Crystal, Space group, System, Functional, Result, measured
B2 NiAl, -, -, LDA, volume 11.4 Å³/atom, volume 11.96 Å³/atom (diffraction)
perovskite KZnF3, "Pm-3m, No. 221", +2% axial strain along [001] at fixed cross-section, PBEsol, lowest optical phonon at the zone centre (negative if imaginary) 111.6 cm⁻¹; mean electronic relative permittivity 2.399; long-wavelength refractive index (mean over directions) 1.549; birefringence (extraordinary less ordinary index) 0.001, "unstrained KZnF3 (Pm-3m): refractive index 1.53 (at 589 nm); unstrained KZnF3 (cubic perovskite, Pm-3m): electronic permittivity 2.34"